Task: estimate the DFT (PBEsol) result for Ga₂Al₃As₅ [#160].
Answer: lowest optical phonon at the zone centre (negative if imaginary) 43.70 cm⁻¹

Task: estimate the PET-MAD-S 1.6 (machine-learned potential) result for Ge₃Si [#115] (-1% equibiaxial strain in (100)).
Answer: lowest optical phonon at the zone centre (negative if imaginary) 91.59 cm⁻¹

Q: What does DFT (PBE) give for Ga2AlSbAs2 [P3m1] (-2% uniaxial strain along [11-20])?
A: The lowest optical phonon at the zone centre (negative if imaginary) is 47.39 cm⁻¹.

Task: estimate the PET-OMat-S (machine-learned potential) result for PdCuAl₄ [#123].
Answer: lowest optical phonon at the zone centre (negative if imaginary) 67.53 cm⁻¹

Q: What does DFT (PBE) give for Ta2NbN3 [P-62m]?
A: The lowest optical phonon at the zone centre (negative if imaginary) is 179.0 cm⁻¹.

Q: What does DFT (PBE) give for wurtzite BN ((10-10) in-plane biaxial strain of +2%, no out-of-plane cell relaxation)?
A: The lowest optical phonon at the zone centre (negative if imaginary) is 465.8 cm⁻¹.

Task: estimate the PBE+D3(BJ) result for cubic perovskite RbGeBr₃.
Answer: lowest optical phonon at the zone centre (negative if imaginary) -63.99 cm⁻¹

Task: estimate the PBE+D3(BJ) result for HgO [#154] (uniaxially strained by -0.75% along [1-100]).
Answer: lowest optical phonon at the zone centre (negative if imaginary) 37.46 cm⁻¹, mean electronic relative permittivity 6.220 and long-wavelength refractive index (mean over directions) 2.494
In the lab, unstrained HgO (Pnma) shows a refractive index of 2.6 (at 589 nm, higher of two listed values).

Task: estimate the DFT (PBEsol) result for a free-standing 2D crystal of Sc₂SeTe₂.
Answer: lowest optical phonon at the zone centre (negative if imaginary) 50.48 cm⁻¹

Task: estimate the CHGNet 0.3.0+D3(BJ) (machine-learned potential) result for BPS₄ [#23] (+2.4% equibiaxial strain in (001)) (remark: doubtful: it relaxed to a cell whose proportions differ from the given one's by over 8%).
Answer: lowest optical phonon at the zone centre (negative if imaginary) 51.30 cm⁻¹

Task: estimate the PET-OMat-S (machine-learned potential) result for TaAl₁₂ [#204].
Answer: lowest optical phonon at the zone centre (negative if imaginary) 118.5 cm⁻¹

Q: What does DFT (PBEsol) give for CdBe₃SSe₃ [#160]?
A: The lowest optical phonon at the zone centre (negative if imaginary) is 82.33 cm⁻¹, the mean electronic relative permittivity is 6.347, the long-wavelength refractive index (mean over directions) is 2.519 and the birefringence (extraordinary less ordinary index) is -0.009.

Task: estimate the r2SCAN meta-GGA result for L10 NiPt [#123].
Answer: lowest optical phonon at the zone centre (negative if imaginary) 176.1 cm⁻¹

Task: estimate the PET-MAD-S 1.6 (machine-learned potential) result for GaP (sheared by +1.5% between the [110] and [001] axes).
Answer: lowest optical phonon at the zone centre (negative if imaginary) 347.1 cm⁻¹

Q: What does SevenNet-0 (machine-learned potential) give for β-CoAl (uniaxially strained by +1.5% along [111])?
A: The lowest optical phonon at the zone centre (negative if imaginary) is 226.2 cm⁻¹.

Q: What does DFT-LDA give for GeSi₃ [#156] (+1% equibiaxial strain in (10-10))?
A: The lowest optical phonon at the zone centre (negative if imaginary) is 86.14 cm⁻¹.

Task: estimate the MACE-MPA-0+D3(BJ) (machine-learned potential) result for Y₂Te₂S [#166].
Answer: lowest optical phonon at the zone centre (negative if imaginary) 51.14 cm⁻¹

Task: estimate the DFT (PBEsol) result for LiH [#225] (uniaxially strained by +0.8% along [111]).
Answer: lowest optical phonon at the zone centre (negative if imaginary) 620.9 cm⁻¹, mean electronic relative permittivity 4.700, long-wavelength refractive index (mean over directions) 2.168 and birefringence (extraordinary less ordinary index) 0.000
When unstrained LiH (Fm-3m) is measured, the electronic permittivity is 3.61 and the refractive index is 1.9847 (at 589.2 nm, 298 K, prism refraction).

Q: What does DFT (PBEsol) give for AgCuCl₂ [#166]?
A: The lowest optical phonon at the zone centre (negative if imaginary) is -42.34 cm⁻¹.

Task: estimate the PET-MAD-S 1.6 (machine-learned potential) result for ZnCdBi4Se8 [C2].
Answer: lowest optical phonon at the zone centre (negative if imaginary) -46.53 cm⁻¹

Task: estimate the PET-OMat-S (machine-learned potential) result for In2GaAs3 [Imm2] (+2.25% shear strain between [001] and [100]).
Answer: lowest optical phonon at the zone centre (negative if imaginary) 52.40 cm⁻¹

Task: estimate the PBE+D3(BJ) result for WMoS2Se2 [Pm].
Answer: lowest optical phonon at the zone centre (negative if imaginary) 122.7 cm⁻¹

Q: What does PET-MAD-S 1.6 (machine-learned potential) give for NiAs-type TiAs [#194] (+1.6% equibiaxial strain in (0001))?
A: The lowest optical phonon at the zone centre (negative if imaginary) is 184.6 cm⁻¹.

Task: estimate the DFT (PBEsol) result for CaGeS₂ [#166].
Answer: lowest optical phonon at the zone centre (negative if imaginary) 71.97 cm⁻¹